First-principles data

[r²SCAN] CuLiNaPS4 (I-4, No. 82), +1.6% isotropic strain within the (001) plane: lattice constant a = 6.097 Å, lattice constant c = 8.449 Å, density = 2.672 g/cm³, mean distance to the nearest neighbour = 2.245 Å, shortest distance from Li to its first shell of neighbours = 2.490 Å, longest distance from Li to its first shell of neighbours = 2.490 Å
[r2SCAN+SOC] GaAu2Ta (Cmmm, No. 65): density of states within about 0.4 eV of the Fermi level = 0.445 states/eV per atom
[r²SCAN] SnCuRhZr (F-43m, No. 216): formation energy = -0.57 eV/atom
[HSE06] 2H-gold, uniaxial strain ∥ [11-20]: +1%: calculated band gap = 0.00 eV; vs measured: unstrained Au (Fm-3m): band gap = 0 eV (a metal, no gap)
[PET-OMat-S (machine-learned potential)] MgCaSrTe3 (C2/c, No. 15) (remark: without LO-TO splitting): highest zone-center phonon frequency = 212 cm-1
[GGA-PBEsol] Ag2PdLiZr8 (I4/mmm, No. 139), sheared by +4.5% between the [100] and [001] axes (remark: without LO-TO splitting): highest zone-center phonon frequency = 425 cm-1
[r²SCAN] Mg2YSbO6 (R3, No. 146) (remark: without LO-TO splitting): highest zone-center phonon frequency = 699 cm-1
[GW (G0W0@r2SCAN)] CsCu2Cl2I (P21/m): calculated band gap = 3.53 eV
[SevenNet-0 (machine-learned potential)] Ni4PdW (F-43m, No. 216): lowest optical phonon at the zone centre (negative if imaginary) = -39.48 cm⁻¹
[HSE12s] Au2SrSi2 (I4/mmm, No. 139): calculated band gap = 0.00 eV
[r²SCAN] Pd3PtAl8 (Pm-3m): energy of mixing from PdAl2 and PtAl2 in the Fm-3m structure = 1.630 meV/atom
[r²SCAN] zinc-blende ZnSe, uniaxial strain ∥ [111]: +3%: volume = 23.1 Å³/atom; vs measured: unstrained ZnSe (F-43m): volume = 22.76 Å³/atom (diffraction)
[HSEsol] Y2Ni6B (Fm-3m): calculated band gap = 0.00 eV
[HSE12] rutile stannic oxide (P4_2/mnm, No. 136): calculated band gap = 3.38 eV; vs measured: band gap = 3.8 eV (rutile, powder, UV-vis-NIR diffuse reflectance)
[optPBE-vdW] Sn2Ca (P-3m1, No. 164), uniaxial strain ∥ [11-20]: +1.5% (remark: without LO-TO splitting): highest zone-center phonon frequency = 150 cm-1
[HSE06] PdSr2 (I4/mmm, No. 139) (remark: without LO-TO splitting): highest zone-center phonon frequency = 134 cm-1
[r2SCAN+D3(BJ)-ATM] CuAl3As2Te2 (P-4m2): formation energy = -0.49 eV/atom
[SOGGA11] IrAgK2Cl6 (P-3m1, No. 164), uniaxial [1-100] strain of +1%, laterally clamped: calculated smallest direct gap = 1.730 eV
[r2SCAN+D3(BJ)] ordered Rb0.5Cs0.5ZnAs0.5P0.5 (C2/m, No. 12) (remark: doubtful: it includes the strain energy of another functional's geometry): formation energy = -0.55 eV/atom
[HISS] ordered WGe0.5Si1.5 (P4/nmm, No. 129): calculated band gap = 0.00 eV
[r²SCAN] Cr3N2 (R-3m, No. 166): density of states within about 0.2 eV of the Fermi level = 0.679 states/eV per atom, spin polarisation near the Fermi level = 58.61 %, largest spin moment on one atom = 2.472 μB
[PET-OMat-S (machine-learned potential)] RhCo2Y2Ge (C2/m, No. 12) (remark: without LO-TO splitting): highest zone-center phonon frequency = 271 cm-1
[r2SCAN+D3(BJ)] RbBrF2 (R-3m, No. 166): formation energy = -1.96 eV/atom
[HSE06] CdAgRbTe2 (I-4m2, No. 119): density = 5.627 g/cm³, mean distance to the nearest neighbour = 3.102 Å, lattice constant a = 4.602 Å, lattice constant c = 15.63 Å, mean distance from the Ag site to its 4 nearest neighbours = 2.905 Å